compound & expt. & functional & energy of formation [eV/atom] \\
\hline
layered perovskite distrontium titanate & formation enthalpy = -3.387 eV/atom (298 K, Kubaschewski's thermochemical tables) & r2SCAN & -3.3 \\